Task: estimate the r²SCAN result for Sr$_2$AgMg (Amm2).
Answer: λ 0.268 and 300 K electron mean free path 9.650 nm

Q: What does PBEsol give for Hf$_2$Ti$_2$CN$_3$ (Pmmm) (at the lattice parameters of Hf$_2$Zr$_2$CN$_3$)?
A: The λ is 0.632 and the 300 K electron mean free path is 4.101 nm.

Q: What does PBEsol give for Heusler NbRu$_2$Ga (Fm$\bar{3}$m) (remark: doubtful)?
A: The λ is 0.076 and the 300 K electron mean free path is 30.16 nm.

Q: What does PBEsol give for ZrGa2-type TiAl$_2$?
A: The λ is 0.191 and the 300 K electron mean free path is 10.91 nm.

Task: estimate the r²SCAN result for TaPd2 (Immm).
Answer: λ 0.503 and 300 K electron mean free path 7.953 nm

Task: estimate the r²SCAN result for Zr$_2$GaSi$_2$ (C2/c).
Answer: λ 0.543 and 300 K electron mean free path 4.355 nm

Task: estimate the r²SCAN result for Li$_7$Zn (Fm$\bar{3}$m).
Answer: λ 0.562 and 300 K electron mean free path 6.586 nm

Task: estimate the r²SCAN result for PtNiSi$_2$ (Pmc2$_1$).
Answer: λ 0.273 and 300 K electron mean free path 10.56 nm

Q: What does r²SCAN give for WTaGe2Si2 (Cm)?
A: The λ is 0.256 and the 300 K electron mean free path is 12.27 nm.

Q: What does r²SCAN give for Pt$_2$CuLi (Pmmm)?
A: The λ is 0.394 and the 300 K electron mean free path is 8.406 nm.

Q: What does r²SCAN give for TaW2MoP4 (Amm2)?
A: The λ is 0.306 and the 300 K electron mean free path is 8.033 nm.

Q: What does r²SCAN give for La$_2$PtAgZn$_4$ (Amm2)?
A: The λ is 0.556 and the 300 K electron mean free path is 3.848 nm.

Task: estimate the PBEsol result for MgY$_3$C (Pm$\bar{3}$m) (remark: doubtful: two programs disagree under PBEsol).
Answer: λ 1.366

Q: What does r²SCAN give for Mg$_6$Al$_2$N (Fm$\bar{3}$m) (at the lattice parameters of Mg$_6$Ga$_2$N)?
A: The λ is 0.333 and the 300 K electron mean free path is 11.60 nm.

Q: What does r²SCAN give for SrCuZn$_2$In (Imm2) (at the lattice parameters of SrAgZn$_2$In)?
A: The λ is 0.620 and the 300 K electron mean free path is 5.920 nm.

Q: What does r²SCAN give for ordered W$_{0.5}$Mo$_{0.5}$ (Fd$\bar{3}$m)?
A: The λ is 0.311 and the 300 K electron mean free path is 14.89 nm.

Q: What does r²SCAN give for ZrAuInSn (Pmmm)?
A: The λ is 0.558 and the 300 K electron mean free path is 6.577 nm.

Task: estimate the r²SCAN result for Hf$_2$W$_2$N$_3$ (Imm2) (remark: doubtful).
Answer: λ 1.512 and 300 K electron mean free path 1.318 nm

Q: What does r²SCAN give for ordered W$_{0.625}$Mo$_{0.375}$ (Pm)?
A: The λ is 0.283 and the 300 K electron mean free path is 10.13 nm.

Q: What does PBEsol give for ZrWNb$_2$ (Fm$\bar{3}$m) (remark: doubtful: two programs disagree under PBEsol)?
A: The λ is 1.239.

Task: estimate the PBEsol result for MnP-type NiSi (Pnma) (-2% uniaxial strain along [001]).
Answer: λ 0.197 and 300 K electron mean free path 16.54 nm

Q: What does r²SCAN give for TiNb$_2$ (Fd$\bar{3}$m) (at the lattice parameters of TiW$_2$) (remark: doubtful)?
A: The λ is 1.429 and the 300 K electron mean free path is 1.056 nm.

Q: What does r²SCAN give for YPt$_2$Ag$_3$ (Imm2)?
A: The λ is 0.305 and the 300 K electron mean free path is 9.057 nm.

Q: What does PBEsol give for cubic TaC (+1.6% isotropic strain within the (110) plane)?
A: The λ is 0.846 and the 300 K electron mean free path is 4.150 nm.
When unstrained TaC (rock salt, Fm-3m) is measured, the electron–phonon coupling constant is 0.65 (powder, by McMillan's formula, specific heat and Tc with McMillan formula).